vdW-DF-C09 predicts that a Ca dopant on a Sr site (CaSr) in intermetallic SrGa$_{2}$ in P6/mmm (substituted fraction x = 1/8) has a density of states N(E) averaged over approximately E$_{F}$ ± 0.4 eV of 0.411 states/eV per atom.
PBE0 gives Sb substituting for Ge in MgGe2Br6 in P-3m1 (1 in 8) (remark: doubtful) a M$_{tot}$ per cell of 0.500 Bohr magnetons and a largest atomic spin magnetic moment of 0.196 Bohr magnetons.
DFT-PBEsol gives a (1 0 0)-oriented surface of indium gallium arsenide (InGa$_{4}$As$_{5}$) in I$\bar{4}$ (4.6 Å thick) an E$_{vac}$ − E$_{VBM}$ of 4.74 eV.
DFT-r2SCAN predicts that a neutral Ir vacancy in LaIr3Ge2 in P6/mmm (36-atom cell, from the pure elements) has an E$_{form}$ of 1.51 eV.
r2SCAN+D3(BJ) gives the (100) surface of In2S2Se in C2 (14.8 Å film) an E$_{vac}$ − E$_{VBM}$ of 6.20 eV.
DFT-PBEsol predicts that a neutral Pb-on-Si antisite defect (PbSi) in PbSiGe$_{2}$ in R3m (28-atom supercell) has a density of states N(E) averaged over approximately E$_{F}$ ± 0.4 eV of 0.159 states/eV per atom.
DFT-PBEsol gives a neutral Li interstitial in Al7Te10 in R32 (34-atom cell) a largest displacement magnitude among host-lattice atoms of 0.281 Å.
Measurements on Ti (P63/mmc) find a mean surface energy of 1.7 J/m². DFT-r2SCAN gives Ti(0 0 1) in Fm$\bar{3}$m (10.3 Å thick) a γ$_{surf}$ of 1.74 J/m².
RPBE gives a (001) film of WSi2 (about 12 Å thick, with Ge for the outermost Si) a work function Φ of 4.23 eV.
When Si3N4 (Fd-3m) is measured, the band gap is 4.8 eV (cubic spinel, powder, soft X-ray absorption and emission spectroscopy). DFT-PBEsol gives spinel Si$_{3}$N$_{4}$ a computed widest gap in the density of states around E$_{F}$ of 3.277 eV and a computed HOMO-LUMO energy gap ΔE$_{HL}$ of 3.277 eV.
HSE06@PBE predicts that a sheet of ZnGeCl$_{6}$ in C2 (number of layers: 1) has a CBM depth below vacuum of 4.66 eV.
DFT-PBE gives In substituting for Zn in BeZnSe2 in I-42d (1 in 8) a substitutional energy of 1.69 eV.